DFT results

Crystal  Space group  Case  Method  Remark  V/N [Å³ per atom]  lab value
C₆H₁₂N₂PdS₄  P1̄  -  PET-OMat-S+D3(BJ) (machine-learned potential)  doubtful: it relaxed to a cell whose proportions differ from the given one's by over 8%  11.1  -
1T'-TaTe₂  -  ε_biax = -1.5% in the (100) plane  rev-vdW-DF2  -  26.0  unstrained TaTe2 (C2/m): volume 26.32 Å³/atom (diffraction)
SrCu₂O₃  Pmmn  -  GGA-PBEsol  -  13.1  -
PtTiGeSi  P4mm  -  GGA-PBEsol  -  15.0  -
C14H4S12  P-1  -1% biaxial strain in the (001) plane  r2SCAN+D3(BJ)  -  15.0  unstrained C14H4S12 (P-1): volume 15.67 Å³/atom (292 K, diffraction)
B20 RuGe  P213  +1.5% uniaxial strain along [001]  r²SCAN  -  14.4  -
Ta₂W₃  R3̄m  -  MACE-MPA-0 (machine-learned potential)  -  16.8  -
Fe₂Al  P3̄m1  -  PET-OMat-S (machine-learned potential)  -  12.3  -
Sc₅SeO₄  R3̄m  -  GGA-PBEsol  -  12.3  -
AlO  P41212  -  GGA-PBEsol  -  15.3  -
TiC  P63/mmc  at 8 GPa  SCAN  -  10.4  TiC (Fm-3m) at ambient pressure: volume 10.13 Å³/atom (diffraction)
ZrTiC2  P-3m1  -  GGA-PBEsol  -  11.3  -
MnFe₁₁Ir₄  Pm3̄m  ε_biax = -1.6% in the (001) plane  PET-OMat-S (machine-learned potential)  -  12.5  -
Ge  P4₃2₁2  ε_biax = +3% in the (100) plane  GFN1-xTB (tight binding)  -  23.4  unstrained Ge (P43212): volume 20.45 Å³/atom (diffraction)
Ga₄AlBN₆  P3m1  -  r2SCAN0  -  10.2  -
InS  P6₃/mmc  at p = 8 GPa  HSE06+D3  -  22.7  InS (Pnnm) at ambient pressure: volume 23.29 Å³/atom (diffraction)